| Crystal | Symmetry | Case | Method | Remark | Result | measured |
|---|---|---|---|---|---|---|
| rhombohedral Zr2V3Al | R-3m, rhombohedral | Sn_Al, 1 in every 4 substituted | AM05 | - | density of states within about 0.4 eV of the Fermi level 1.535 states/eV per atom | - |
| tetragonal BaNbNiAs2 | I-4m2, tetragonal | V_As^{0}, cell size N_atoms = 25 | TASK | - | density of states within about 0.4 eV of the Fermi level 0.576 states/eV per atom | - |
| Sr2TaNbO6 | P4/mmm | neutral Nb-on-Sr antisite, 40-atom cell | DFT (PBEsol) | - | density of states within about 0.4 eV of the Fermi level 0.239 states/eV per atom | - |
| RuO2 | Pa-3 | Cu substituting for Ru, 1 in 8 | DFT (PBEsol) | - | density of states within about 0.4 eV of the Fermi level 0.579 states/eV per atom | - |
| tetragonal FeRh5Pt4 | P4/mmm, tetragonal | Ni_Pt (site 2 of 2), doped with 12.5% nickel | DFT (r2SCAN) | not the ground state; doubtful | density of states within about 0.4 eV of the Fermi level 1.240 states/eV per atom; spin polarisation near the Fermi level -5.63 %; net spin moment of the cell 11.17 μB; largest spin moment on one atom 3.312 μB | - |
| hexagonal Nb5Si4 | P6_3/mcm, hexagonal | B_i^{0}, cell size N_atoms = 36 | DFT (r2SCAN) | - | density of states within about 0.4 eV of the Fermi level 0.523 states/eV per atom | - |
| tetragonal Cr3MnGa2 | P4mm, tetragonal | Cr_Mn^{0}, cell size N_atoms = 24 | DFT (PBEsol) | - | density of states within about 0.4 eV of the Fermi level 0.784 states/eV per atom | - |
| monoclinic LaNi2GeN | C2/c, monoclinic | V_Ni^{0}, cell size N_atoms = 30 | DFT (r2SCAN) | - | density of states within about 0.4 eV of the Fermi level 0.603 states/eV per atom | - |
| MgPt5Pd2 | C2/m | Ag substituting for Pd, 1 in 8 | DFT (PBEsol) | - | density of states within about 0.4 eV of the Fermi level 0.924 states/eV per atom | - |
| orthorhombic Ti3SiO | Cmcm, orthorhombic | F_O, 1 in every 6 substituted | r²SCAN+D3(BJ) | - | density of states within about 0.4 eV of the Fermi level 0.478 states/eV per atom | - |
| tetragonal Ti2Pd2Ni2InAl | P-4m2, tetragonal | V_Ti^{0} (8-fold site), cell size N_atoms = 32 | DFT (r2SCAN) | - | density of states within about 0.4 eV of the Fermi level 0.696 states/eV per atom | - |
| Mn5Si3-type Zr5Si3 | P63/mcm | Ca substituting for Zr (8-fold site), 5% Ca | DFT (r2SCAN) | - | density of states within about 0.4 eV of the Fermi level 0.508 states/eV per atom | - |
| rhombohedral La6BiO12 | R-3, rhombohedral | F_O (next to 1 Bi), 1 in every 24 substituted | hybrid DFT (HSE06) | - | density of states within about 0.4 eV of the Fermi level 0.607 states/eV per atom | - |
| Hf4C3Ge | P63/mmc | - | r²SCAN-L | - | density of states within about 0.4 eV of the Fermi level 0.215 states/eV per atom | - |
| rock salt indium phosphide | Fm-3m, cubic | Fe_In, doped with 12.5% iron | r²SCAN+SOC | - | density of states within about 0.4 eV of the Fermi level 0.515 states/eV per atom; net spin moment of the cell 3.555 μB; largest spin moment on one atom 3.321 μB; largest orbital moment on one atom, in size 0.054 μB | - |
| cubic MgY2Ag | Fm-3m, cubic | Au_Ag, 1 in every 8 substituted | HISS | - | density of states within about 0.4 eV of the Fermi level 0.629 states/eV per atom | - |
| V3As2 | P4/m | Ga substituting for As (8-fold site), 1 in 16 | DFT (PBEsol) | - | density of states within about 0.4 eV of the Fermi level 0.818 states/eV per atom; spin polarisation near the Fermi level 8.24 %; net spin moment of the cell 4.099 μB; largest spin moment on one atom 0.792 μB | - |
| WMo2CrN4 | P3m1 | C substituting for N (site 5 of 8), 12.5% C | v2-sregTM | doubtful: the average over energy may be far from the value at the Fermi level itself, and can even change the other way | density of states within about 0.4 eV of the Fermi level 0.412 states/eV per atom | - |
| monoclinic La8AgGa2 | C2/m, monoclinic | - | r²SCAN+SOC | - | density of states within about 0.4 eV of the Fermi level 1.049 states/eV per atom | - |
| monoclinic Cu2SO5 | C2/m, monoclinic | - | DFT (PBEsol) | - | density of states within about 0.4 eV of the Fermi level 0.332 states/eV per atom; spin polarisation near the Fermi level -27.17 %; largest spin moment on one atom 0.410 μB | ordered moment = 0.86 μB (monoclinic dolerophanite, for Cu, 1.5 K, neutron powder diffraction) |
| MAX-phase niobium gallium carbide | - | - | TASK | - | density of states within about 0.4 eV of the Fermi level 0.366 states/eV per atom | - |
| Y2IrIn | P4/mmm | - | MS0 | - | density of states within about 0.4 eV of the Fermi level 0.529 states/eV per atom | - |
| Mo2GaC MAX phase | P63/mmc | Pd substituting for Ga, 1 in 8 | DFT (r2SCAN) | - | density of states within about 0.4 eV of the Fermi level 0.561 states/eV per atom | - |
| rhombohedral Zr3NbC2N2 | R-3m, rhombohedral | W_Nb, 1 in every 4 substituted | DFT (PBEsol) | - | density of states within about 0.4 eV of the Fermi level 0.305 states/eV per atom | - |
| cubic Sr6In2NF | Fm-3m, cubic | Sn_In, 1 in every 8 substituted | r²SCAN+SOC | doubtful | density of states within about 0.4 eV of the Fermi level 0.568 states/eV per atom | - |
| cubic GdAgCu4 | F-43m, cubic | H_i^{0}, cell size N_atoms = 24 | DFT (r2SCAN) | - | density of states within about 0.4 eV of the Fermi level 0.422 states/eV per atom; spin polarisation near the Fermi level -6.45 %; net spin moment of the cell 29.44 μB | - |
| tetragonal TiNbSe | P4/nmm, tetragonal | - | GFN1-xTB (tight binding) | - | density of states within about 0.4 eV of the Fermi level 2.545 states/eV per atom | - |
| trigonal Ru3IrCo3 | P3m1, trigonal | Fe_Co (site 6 of 6), doped with 16.7% iron | optB86b-vdW | - | density of states within about 0.4 eV of the Fermi level 1.166 states/eV per atom; spin polarisation near the Fermi level -11.89 % | - |
| trigonal Zr3TaW8 | P3m1, trigonal | - | r²SCAN+SOC | - | density of states within about 0.4 eV of the Fermi level 0.527 states/eV per atom | - |
| tetragonal Ti2CrIr | P4/mmm, tetragonal | Ir_Ti^{0}, cell size N_atoms = 32 | DFT (PBEsol) | - | density of states within about 0.4 eV of the Fermi level 0.785 states/eV per atom; spin polarisation near the Fermi level -10.30 %; net spin moment of the cell 2.288 μB; largest spin moment on one atom 0.409 μB | - |
| triclinic SnGe4Si | P1, triclinic | V_Sn^{0} (next to 4 Ge), cell size N_atoms = 24 | SCAN | - | density of states within about 0.4 eV of the Fermi level 0.153 states/eV per atom | - |
| hexagonal SrCo3Ge2 | P6/mmm, hexagonal | Ir_Co, 1 in every 18 substituted | TM | - | density of states within about 0.4 eV of the Fermi level 0.814 states/eV per atom | - |